Simulation summary

NbTiN (space group P4/nmm) | r2SCAN+rVV10 | V/N 13.1 Å³/atom
Ti2BiSb3 (space group Fmm2), -0.5% isotropic strain within the (001) plane | r²SCAN | V/N 22.2 Å³/atom
C8H8OS2 (space group P-1) | r2SCAN+D3(BJ)-ATM | V/N 10.3 Å³/atom; vs measured: volume = 10.56 Å³/atom (123 K, diffraction)
Ag8Sn3 (space group C2/m) | SevenNet-0 (machine-learned potential) | V/N 19.8 Å³/atom
Sc3TaCo4 (space group P4/mmm), +2% isotropic strain within the (001) plane | PBEsol | V/N 14.7 Å³/atom
Sr2Cu2BiSb (space group P-4m2) | r²SCAN | V/N 26.6 Å³/atom
Hf2Ti2IrCu (space group P4/mmm), -3.6% isotropic strain within the (001) plane | r2SCAN+SOC | V/N 16.4 Å³/atom
CoCu2Al4 (space group C2/m) | HSE06 | V/N 13.5 Å³/atom
AlCuF6 (space group R-3) | r²SCAN | V/N 10.6 Å³/atom
copper iron tin sulphide (space group Fmm2) | PET-OMat-S (machine-learned potential) | V/N 20.0 Å³/atom; vs measured: Cu2FeSnS4 (P-42m): volume = 19.84 Å³/atom (diffraction)
FrCrSe2 (space group R-3m) | HSE06 | V/N 27.1 Å³/atom
LaAg2GeSb (space group P4/nmm) | r²SCAN | V/N 23.3 Å³/atom
TaAs (space group I41md), -2% uniaxial strain along [100] | PBEsol | V/N 16.9 Å³/atom
Sn3Si3N8 (space group C2), under uniaxial strain of +1.5% in the [001] direction | PET-OMat-S+D3(BJ) (machine-learned potential) | V/N 12.2 Å³/atom
CsRbK2Sr4Bi4 (space group I4mm), -0.8% biaxial strain in the (001) plane | r²SCAN | V/N 47.4 Å³/atom
ScGaB2O6 (space group R-3) | PBEsol | V/N 9.3 Å³/atom
Ta3NbN4 (space group Imm2) | PBEsol | V/N 10.7 Å³/atom
tetragonal SiS2 (space group I-42d), at 6 GPa | r²SCAN | V/N 19.2 Å³/atom; vs measured: SiS2 (I-42d) at ambient pressure: volume = 21.34 Å³/atom (diffraction)
GaAl2P3 (space group Cc), -2% uniaxial strain along [100] | GFN1-xTB (tight binding) | V/N 21.5 Å³/atom
SnGe2SiO8 (space group Cmmm) | rigid-ion Morse (force field) | V/N 9.7 Å³/atom
Ga2Al3O8 (space group C2/m), under uniaxial strain of -1.5% in the [100] direction | PBEsol | V/N 9.7 Å³/atom
Pd2AgCu3 (space group P4/mmm) | MACE-MPA-0 (machine-learned potential) | V/N 14.2 Å³/atom
In3GaAl2Sb6 (space group Pm) | PBEsol | V/N 31.7 Å³/atom
Cs2TeO2F4 (space group I4/mmm) | r²SCAN | V/N 21.6 Å³/atom